Simulation summary

* cubic SrHfO3 in Pm-3m: GW (G0W0 from LDA) theoretical smallest direct gap 6.178 eV; vs experimental value: SrHfO3 (Pnma): band gap = 6.1 eV (film, spectroscopic ellipsometry)
* ordered Cd$_{0.5}$Zn$_{0.5}$Te in #156, (0001) in-plane biaxial strain of +0.5%: PBE volume 32.8 Å³/atom
* L12 GaFe$_3$, +3% strain along [001], no Poisson relaxation: WC density of states within about 0.2 eV of the Fermi level 0.503 states/eV per atom, mean Fermi velocity 2.625 10⁵ m/s, spin polarisation near the Fermi level -20.16 %, largest spin moment on one atom 2.375 μB; vs experimental value: unstrained GaFe3 (Fm-3m): ordered moment = 2.18 μB (for Fe, 298 K, site D)
* PtCo$_2$Mn$_3$Ge$_6$ in #65: PBEsol density of states within about 0.4 eV of the Fermi level 0.555 states/eV per atom, spin polarisation near the Fermi level 9.42 %, largest spin moment on one atom 2.049 μB
* SnGeSeTe in Pmm2, -0.75% biaxial strain in the (001) plane: PBEsol lattice constant a 4.122 Å, lattice constant b 5.866 Å, lattice constant c 4.481 Å, density 6.098 g/cm³, mean distance to the nearest neighbour 2.805 Å, shortest distance from Te to its first shell of neighbours 2.963 Å
* TiWSi$_2$ in #26, ε_[010] = +0.75%, uniaxial: BLYP theoretical band gap 0.00 eV
* ordered WGe$_{0.25}$Si$_{1.75}$ in #6, (001) biaxial strain, ε$_∥$ = +1.6%, ε$_⊥$ = 0: PBE mean distance to the nearest neighbour 2.620 Å, shortest distance from Ge to its first shell of neighbours 2.666 Å, longest distance from Ge to its first shell of neighbours 2.717 Å
* Ru$_2$MnGe in #225: r²SCAN (remark: not the ground state; without LO-TO splitting) highest zone-center phonon frequency 263 cm-1
* GaP (gallium phosphide) in #166: r²SCAN theoretical smallest direct gap 1.600 eV; vs experimental value: GaP (F-43m): smallest direct gap = 2.9 eV (0 K)
* MnFeB2 in Pmc21: PBEsol volume 8.0 Å³/atom
* PbCa$_3$O in #221, keeping the Ba$_3$PbO lattice: WC theoretical band gap 0.00 eV
* Ti$_7$C$_2$N$_5$ in #12, C2/m chemical order, 43% hetero-pairs: PBEsol volume 9.5 Å³/atom